First-principles data

(101) D8m pentavanadium trisilicide surface, 8.4 Å thick film / r²SCAN / surface formation energy: 2.4 J m-2
HgCd4S3Se2 (R3m, No. 160) / PET-MAD-S 1.6 (machine-learned potential) / lowest optical phonon frequency at Γ (imaginary shown as negative): 19.58 cm-1
Cd2Hg2STe3 (Pmm2), neutral Cd vacancy (next to 2 S and 2 Te), 32-atom cell, from the pure elements / r2SCAN+SOC (remark: doubtful: it includes the strain energy of another functional's geometry) / E_form: 2.6 eV
(100) HgLiFrSe2 surface (I-4m2, No. 119), 8.8 Å thick film / GGA-PBEsol / average nearest-neighbour interatomic distance: 2.767 angstrom / extent of the slab's atomic coordinates along the surface normal: 8.715 angstrom / shortest interatomic contact: 2.425 angstrom
stillwellite-type strontium borophosphate, neutral hydrogen in an interstitial position (H_i), calculated in a cell of 24 atoms / PBEsol+SOC (remark: doubtful: differences from other cells or methods may come from unequal k-meshes, smearings or other settings) / largest local spin magnetic moment μ_spin: 0.338 Bohr magnetons
AlGaAg2O4 (I-4, No. 82), neutral silver vacancy (V_Ag) (site 2 of 2), calculated in a cell of 32 atoms / DD-RSH-CAM (remark: doubtful: the run may have ended in a false, metastable or unconverged electronic or spin state) / theoretical width of the largest electronic gap close to EF: 2.289 eV / theoretical HOMO-LUMO gap: 0.000 eV / largest local spin magnetic moment μ_spin: 0.272 Bohr magnetons
(10-11) Ga2Ir2Ta2Zr surface (R-3m, No. 166), 11.1 Å thick film / r²SCAN / theoretical energy gap: 0.0 eV
Co2Pt2Cu (Imm2) / HSE / average DOS within approximately ±0.2 eV of the Fermi level: 0.329 states/eV per atom / spin polarization P close to the Fermi level: -21.73 % / largest local spin magnetic moment μ_spin: 2.286 Bohr magnetons
(010) Ba2CN2I2 surface (C2/m, No. 12), 4.7 Å thick film / HSE / surface formation energy: 0.2 J m-2
Zn3Hg3S4Se2 (Cm, No. 8), mercury-site gallium (Ga_Hg) (site 2 of 3), sublattice concentration 1/9 / r²SCAN / cell parameter a: 14.90 angstrom / unit-cell edge length b: 4.011 angstrom / unit-cell edge length c: 9.816 angstrom / ⟨d⟩ from the doped site to its 4 NNs: 2.383 angstrom / lattice volume change on a per-atom basis: -0.481 %
Sn3NbS8 (P2/m, No. 10), 2D form, 1L / r2SCAN+D3(BJ) / vacuum work function: 5.8 eV
IrSc6Te2 (P31m, No. 157), iridium-site lead (Pb_Ir), sublattice concentration 1/6 / GGA-PBEsol / ΔE_sub: 1.4 eV
(101) Zn4Rh5Si surface (P4/mmm, No. 123), 11.6 Å thick film / optB86b-vdW / theoretical energy gap: 0.0 eV
cadmium telluride (CdTe) (Pbca, No. 61), (110) surface, 9.0 Å thick film / r²SCAN / E_vac − E_VBM: 5.8 eV [experimental value: CdTe (F-43m): ionisation energy = 5.8 eV ((110) face)]
(100) LiNa4I5 surface (Immm, No. 71), 8.9 Å thick film / r2SCAN+D4 / E_vac − E_VBM: 6.0 eV
MoTaSe3Te, molybdenum-site gallium (Ga_Mo) (next to 3 Se and 3 Te) in a sheet, sublattice concentration 1/6 / HSE / theoretical width of the largest electronic gap close to EF: 0.366 eV / theoretical HOMO-LUMO gap: 0.000 eV